First-principles data

We ran DFT-LDA on hexagonal cadmium sulfide (P-6m2, hexagonal) and found that its electronic density of states near the Fermi level (within about 0.4 eV) is 0.237 states/eV per atom.
When a sheet of VSe2 is calculated with DFT (r2SCAN), the average distance from each atom to its closest neighbor is 2.499 angstrom, the thickness excluding van der Waals radii is 3.068 angstrom, the lattice constant a is 3.416 angstrom and the mean bond length between the V site and its 6 nearest neighbours is 2.499 angstrom.
When tetragonal Cl<sub>6</sub>Cs<sub>2</sub>GeSn (P4/mmm, tetragonal) is calculated with PET-OMAD-S (machine-learned potential), the Hill shear modulus is 12.69 GPa, the Young's modulus (Voigt–Reuss–Hill average) is 32.88 GPa, the elastic constant C<sub>11</sub> is 60.31 GPa, the elastic constant C<sub>12</sub> is 9.64 GPa, the elastic constant C<sub>13</sub> is 10.11 GPa and the elastic constant C<sub>33</sub> is 60.24 GPa.
We ran DFT (PBEsol) on rhombohedral AgAuCl<sub>2</sub> (R3m, rhombohedral) (remark: doubtful) and found that its density is 6.739 g/cc.
When MgCdTe2 (P-4m2) (+1.2% uniaxial strain along [001]) is calculated with SevenNet-l3i5 (machine-learned potential), the lowest zone-center optical phonon frequency (negative if imaginary) is 36.96 1/cm.
When orthorhombic HfNb<sub>3</sub>O<sub>8</sub> (Immm, orthorhombic) is calculated with DFT-LDA, the volume is 11.7 Å^3/atom.
We ran LAK on tetragonal PbSSeSn (P4/mmm, tetragonal) (+1% uniaxial strain along [110]) and found that its E(ε) − E(0) is 0.935 meV/atom and its longitudinal stress in uniaxial tension (+) or compression (−) is 1.020 GPa.
When γ-gallium selenide (R3m, rhombohedral) (-3% biaxial strain in the (0001) plane) is calculated with PBE+D3(BJ), the calculated VBM–CBM gap is 1.27 eV. In the lab, unstrained GaSe (R3m) shows a band gap of 2.0 eV.
When tetragonal GdPt<sub>2</sub>Si<sub>2</sub> (I4/mmm, tetragonal) is calculated with DFT (PBEsol), the volume is 16.9 Å^3/atom. In experiments on GdPt2Si2 (P4/nmm), the volume is 17.17 Å³/atom (diffraction).
When trigonal Mo<sub>3</sub>Se<sub>5</sub>Te<sub>3</sub>V (P3m1, trigonal) is calculated with DFT (PBE), the magnetization M is 0.07 μ_B/atom.
We ran DFT-LDA on orthorhombic antimony telluride (Pnma, orthorhombic) and found that its volume is 32.0 Å^3/atom. When Sb2Te3 (R-3m) is measured, the volume is 31.24 Å³/atom (diffraction).
We ran DFT (PBE) on B1 silver bromide and found that its volume is 24.9 Å^3/atom. Measurements on it find a volume of 24.07 Å³/atom (diffraction).
When triclinic AsGa<sub>3</sub>In<sub>2</sub>N<sub>4</sub> (P1, triclinic) is calculated with HSE06@PBE, the calculated direct band gap is 1.123 eV.
We ran DFT (PBE) on rhombohedral GeRu<sub>4</sub>Si<sub>3</sub> (R3, rhombohedral) (+3% biaxial strain in the (11-20) plane) and found that its length of lattice vector c is 8.598 angstrom, its density is 8.225 g/cc, its average distance from each atom to its closest neighbor is 2.412 angstrom, its minimum distance from Ge to its nearest neighbors is 2.482 angstrom, its longest Ge–neighbour distance in the first coordination sphere is 3.080 angstrom and its out-of-plane strain normal to (11-20) is -1.990 %.
We ran DFT (PBEsol) on cubic AgCuPdSb (F-43m, cubic) (on the lattice of AgCuPdAl) and found that its electronic density of states near the Fermi level (within about 0.2 eV) is 0.234 states/eV per atom and its average band velocity magnitude at E<sub>F</sub> is 9.988 10⁵ m/s.
We ran non-SCC DFTB (tight binding) on SiO2 (C2) (+3.6% shear strain between [100] and [010]) and found that its E(ε) − E(0) is 0.557 meV/atom and its shearing stress is 0.394 GPa.
We ran DFT-LDA on orthorhombic tantalum pentoxide (Cmmm, orthorhombic) (+3% uniaxial strain along [001]) and found that its E(ε) − E(0) is 26.54 meV/atom and its longitudinal stress in uniaxial tension (+) or compression (−) is 20.67 GPa.
When La2Sb (I4/mmm) (+0.8% biaxial strain in the (001) plane) is calculated with DFT (PBE), the volume is 34.0 Å^3/atom. Measurements on unstrained La2Sb (I4/mmm) find a volume of 32.32 Å³/atom (diffraction).
We ran DFT (r2SCAN) on orthorhombic Al<sub>4</sub>CuNi (Cmmm, orthorhombic) (on the lattice of PtCuAl4) and found that its calculated VBM–CBM gap is 0.00 eV.
We ran HSE06@PBE on InGa2P2As (Imm2) and found that its calculated direct band gap is 1.161 eV.
When hcp titanium is calculated with DFT (r2SCAN) (remark: doubtful), the average band velocity magnitude at E<sub>F</sub> is 2.944 10⁵ m/s.
When trigonal Mg<sub>3</sub>O<sub>8</sub>Zn<sub>5</sub> (P3m1, trigonal) (P3m1 order with 25% unlike pairs) is calculated with HSE03, the calculated direct band gap is 2.780 eV.
We ran DFT (PBEsol) on monoclinic NSeTa (P2<sub>1</sub>/c, monoclinic) and found that its volume is 14.3 Å^3/atom.
We ran DFT (r2SCAN) on orthorhombic Cu<sub>4</sub>NbTi (Amm2, orthorhombic) (+0.5% biaxial strain in the (001) plane) and found that its longest Cu–neighbour distance in the first coordination sphere is 2.918 angstrom and its out-of-plane strain normal to (001) is -0.528 %.